DFT results

Q: What does vdW-DF2 give for Ti4AuIn3 in P4/mmm?
A: The volume is 20.0 Å³ per atom.

Q: What does PBEsol give for TaNbCu3Al3 in P4mm ((001) in-plane biaxial strain of +3%)?
A: The volume is 14.9 Å³ per atom.

Task: estimate the r2SCAN result for ordered Mg0.2Cd0.8Te in I-4m2.
Answer: volume 35.0 Å³ per atom

Task: estimate the PBEsol result for wurtzite zinc(II) sulfide in P63mc (ε_[1-100] = +0.75%, uniaxial).
Answer: volume 19.3 Å³ per atom
When unstrained ZnS (P63mc) is measured, the volume is 19.81 Å³/atom (diffraction).

Q: What does PET-MAD-S 1.6 (machine-learned potential) give for Cd5ZnS5Se in P3m1?
A: The volume is 24.9 Å³ per atom.

Task: estimate the r2SCAN result for RbLiZnS2 in C2/c ((100) in-plane biaxial strain of +1.5%).
Answer: volume 22.6 Å³ per atom

Task: estimate the LDA result for In4Bi3Sb in P-43m.
Answer: volume 36.1 Å³ per atom

Task: estimate the optPBE-vdW result for CdHg5S2Se4 in P1 ((001) in-plane biaxial strain of +1%).
Answer: volume 30.0 Å³ per atom

Task: estimate the PET-OMat-S (machine-learned potential) result for Mg3ZnSe4 in R-3m.
Answer: volume 20.6 Å³ per atom

Task: estimate the MS-B86bl result for V3Zn in Cmmm.
Answer: volume 13.5 Å³ per atom

Q: What does HSE06 give for InAl7N5AsP2 in Pm?
A: The volume is 14.4 Å³ per atom.

Task: estimate the r2SCAN result for Hg6SSe5 in P3m1.
Answer: volume 29.0 Å³ per atom

Task: estimate the PBEsol result for RhPtAl2 in Fm-3m.
Answer: volume 13.7 Å³ per atom

Task: estimate the HSEsol result for Ta2Ti3Mn in R-3m.
Answer: volume 15.5 Å³ per atom

Task: estimate the LDA result for GaBrI2 in C2/m.
Answer: volume 36.5 Å³ per atom

Q: What does PET-OMat-S (machine-learned potential) give for Mn2InC2 in Cmmm (remark: not the ground state)?
A: The volume is 11.4 Å³ per atom.

Q: What does r2SCAN give for Ca2MgO3 in Immm (at 3 GPa)?
A: The volume is 12.1 Å³ per atom.

Task: estimate the OFR2 result for BeZnSe2 in P3m1.
Answer: volume 19.7 Å³ per atom

Task: estimate the PET-OMat-S (machine-learned potential) result for HfCoNiSi2 in I-4m2.
Answer: volume 13.4 Å³ per atom

Task: estimate the r2SCAN result for BaSrCuAg in F-43m.
Answer: volume 30.3 Å³ per atom

Q: What does PET-OMAD-S+D3(BJ) (machine-learned potential) give for KGaGeSe3S in P1?
A: The volume is 26.2 Å³ per atom.

Task: estimate the HSE06 result for ZnBiS2Cl in C2/m.
Answer: volume 22.0 Å³ per atom

Q: What does PBEsol give for K3NaZn2Se4 in Cm?
A: The volume is 27.5 Å³ per atom.

Q: What does r2SCAN+rVV10 give for ordered TaGe0.5Si1.5 in Amm2?
A: The volume is 14.9 Å³ per atom.

Q: What does PBEsol give for SnC in P42/mnm (+0.5% uniaxial strain along [001])?
A: The volume is 16.8 Å³ per atom.

Q: What does PBEsol give for Ni2CuSi in I4/mmm?
A: The volume is 10.7 Å³ per atom.

Q: What does PET-OMAD-S (machine-learned potential) give for InBP2 in R3m (ε_[1-100] = +1.2%, uniaxial)?
A: The volume is 17.8 Å³ per atom.

Task: estimate the r2SCAN0 result for alpha-zinc pyrovanadate in C2/c (ε_[001] = -1%, uniaxial).
Answer: volume 13.0 Å³ per atom
Experimentally, unstrained Zn2V2O7 (C2/m) has a volume of 12.71 Å³/atom (diffraction).

Task: estimate the r2SCAN+D3(BJ) result for molybdenum diphosphide in C2/m ((001) in-plane biaxial strain of +3%).
Answer: volume 15.0 Å³ per atom

Task: estimate the PBEsol result for ScHfNi in P4/nmm.
Answer: volume 19.1 Å³ per atom

Task: estimate the PBEsol result for MgAg2SnSSe3 in Cm.
Answer: volume 25.8 Å³ per atom

Task: estimate the MACE-MPA-0+D3(BJ) (machine-learned potential) result for PbCd3Se3Te in Pmm2 ((010) in-plane biaxial strain of +1.5%).
Answer: volume 33.5 Å³ per atom